DFT results

When orthorhombic ZrZnSr$_2$S$_5$ (#36) is calculated with HSE06 hybrid DFT, the calculated band gap is 1.73 eV.
When cubic Ir$_2$Np (#227) is calculated with r2SCAN meta-GGA, the calculated band gap is 0.00 eV. Measurements on it find a band gap of 0 eV (a metal, no gap).
We ran HSE06 hybrid DFT on monoclinic K$_4$RbCl$_5$ (#12) and found that its calculated band gap is 6.53 eV.
When hexagonal Nb$_5$Se$_8$ (#194) is calculated with HSE06 hybrid DFT, the calculated band gap is 0.00 eV.
When rhombohedral Au$_2$Pt$_3$ (#166) is calculated with r2SCAN meta-GGA, the calculated band gap is 0.00 eV.
We ran r2SCAN meta-GGA on SrLa14Y (P4/mmm) and found that its calculated band gap is 0.00 eV.
We ran r2SCAN meta-GGA on tetragonal RhNiLa$_2$B$_2$N$_2$ (#115) and found that its calculated band gap is 0.00 eV.
When orthorhombic PaPdKTe$_3$ (#63) is calculated with HSE06 hybrid DFT, the calculated band gap is 1.04 eV.